DFT results

[r2SCAN] NaCl-type cupric oxide: elastic constant C44 = 57.55 GPa, Poisson's ratio (Hill average) = 0.406, longitudinal speed of sound in a polycrystal = 6.019 km/s, transverse speed of sound in a polycrystal = 2.400 km/s, elastic Debye temperature = 386.1 K [measured: CuO (C2/c): Poisson's ratio 0.31 (polycrystal, measured elastic data extrapolated to full density), Debye temperature 390 K (calorimetric, low-temperature heat capacity)]
[MACE-MPA-0 (machine-learned potential)] Nb-Au-Al compound Nb2AuAl3 in R-3m, rhombohedral: elastic constant C44 = 81.55 GPa, Poisson's ratio (Hill average) = 0.275, longitudinal speed of sound in a polycrystal = 5.918 km/s, transverse speed of sound in a polycrystal = 3.299 km/s, elastic Debye temperature = 430.9 K
[PBEsol] Na2LiMnH6 in P-3m1: elastic constant C44 = 4.89 GPa, largest spin moment on one atom = 2.042 μB, Poisson's ratio (Hill average) = 0.228, longitudinal speed of sound in a polycrystal = 4.521 km/s, transverse speed of sound in a polycrystal = 2.684 km/s, elastic Debye temperature = 396.7 K
[PET-OMAD-S (machine-learned potential)] Hf5As4 in I4/m: elastic constant C44 = 40.05 GPa, Poisson's ratio (Hill average) = 0.316, longitudinal speed of sound in a polycrystal = 3.556 km/s, transverse speed of sound in a polycrystal = 1.846 km/s, elastic Debye temperature = 220.4 K